formula; symmetry; case; method; remark; result; observed
Pb5SnS6; C2/m; -; PET-MAD-S 1.6 (machine-learned potential); -; formation energy per atom -0.66 eV/atom; -
SrRuHgH6; R3m; -; PET-OMat-S+D3(BJ) (machine-learned potential); -; formation energy per atom -0.22 eV/atom; -
PbF4; I41/amd; -; r2SCAN meta-GGA; without LO-TO splitting; maximum zone-center phonon frequency (no LO-TO splitting) 518 cm⁻¹; -
CsLiCd3O4; Cm; -; HSE06 hybrid DFT; -; formation energy per atom -1.19 eV/atom; -
ZrSi2-type HfGe2; -; -4.5% (010) biaxial strain; HSE06 hybrid DFT; -; theoretical band-gap energy 0.00 eV; unstrained HfGe2 (Cmcm): band gap 0 eV (a metal, no gap)
HfSeH2; I4mm; -; TASK; -; theoretical band-gap energy 1.35 eV; -
NbPdS2; P-6m2; -; DFT (PBEsol); -; "DOS within ~0.2 eV of E_F 0.479 states/eV per atom; mean Fermi speed 3.673 10⁵ m/s; G_H 50.94 GPa; Hill-averaged Young's modulus 134.6 GPa; elastic constant C11 172.7 GPa; elastic constant C12 56.13 GPa"; -
HgZnTe2; I-42d; -; DFT (PBEsol); -; volume 30.9 Å3/atom; -
CaAlAsO; P6_3mc; -; r2SCAN meta-GGA; -; effective mass of electrons 0.32 mₑ; -
Sc4ZrO4; I4/m; cell parameters taken from Sc4ZrN4; HSE06 hybrid DFT; -; theoretical band-gap energy 0.00 eV; -
rhombohedral Bi2Te3; -; -; r2SCAN+D3(BJ); -; volume 35.0 Å3/atom; volume 33.95 Å³/atom (diffraction)
K3RbBeAs2; R3m; -; SevenNet-l3i5+D3(BJ) (machine-learned potential); without LO-TO splitting; maximum zone-center phonon frequency (no LO-TO splitting) 839 cm⁻¹; -
MgBiO3; R-3; +1% (10-10) biaxial strain; HSE06 hybrid DFT; -; volume 13.5 Å3/atom; -
MgLaIr2Ge2; P-3m1; -; DFT (PBEsol); -; "(ρλ)_ab 12.18 10⁻¹⁶ Ω m²; ρλ product along [001] 14.11 10⁻¹⁶ Ω m²; VRH Poisson's ratio 0.289; longitudinal sound velocity v_l (polycrystalline) 4.385 km s⁻¹; S-wave velocity of the polycrystalline material 2.387 km s⁻¹; Debye temperature derived from elastic moduli 300.2 K"; -
Sn4CGe3; P-4m2; -; r2SCAN meta-GGA; without LO-TO splitting; maximum zone-center phonon frequency (no LO-TO splitting) 430 cm⁻¹; -
LiSmS2; R-3m; -; LDA+U; -; net spin moment 1.26 μ_B/atom; -